* indium monotelluride in No. 187: PET-MAD-S 1.6+D3(BJ) (machine-learned potential) volume 35 Å³/atom; vs measured: InTe (Fm-3m): volume 29.22 Å³/atom (diffraction)
* Hg2Zr2P3Cl3 in No. 12: PBE+D3(BJ) mean distance from Hg to its 5 nearest neighbours 2.722 Å
* zinc silicon nitride in No. 156, In-for-Zn substitution, 1 in 9: SevenNet-l3i5 (machine-learned potential) substitution energy 1.0 eV
* tetragonal silver gallium sulfide: PET-MAD-S 1.6 (machine-learned potential) formation energy -0.7 eV/atom; vs measured: formation enthalpy -302.8 kJ/mol (298 K, EMF)
* In2GaSb2Bi in Imm2: PET-MAD-S 1.6 (machine-learned potential) formation energy -0.2 eV/atom
* Hf2SSe2Te in No. 6, two-dimensional structure, 4 layers: PBE+rVV10L (remark: doubtful) work function 4.9 eV
* InAl2Sb3 in Imm2, (010) surface, 6.7 Å film: PBE+D3(BJ) electron affinity 4.7 eV
* InGaS2 in No. 160, two-dimensional structure, 2 layers: PBE0@PBE (remark: doubtful) electron affinity 3.6 eV
* LiCuClBr(11-20) surface in No. 156, 15.5 Å film: rVV10 (remark: doubtful: it includes the strain energy of another functional's geometry) surface energy 0.2 J/m2
* AgCuNiSn in F-43m: PBE volume 15 Å³/atom
* ZnAl in R-3m, neutral Al vacancy, 50-atom cell: PBE mean outward shift of the defect site's first shell of neighbours -0.063 Å, largest shift of a host atom 0.088 Å
* HfTiSe2Te2 in No. 6, two-dimensional structure, 1 layer: r²SCAN+D3(BJ) density of states within about 0.2 eV of the Fermi level 0.281 states/eV per atom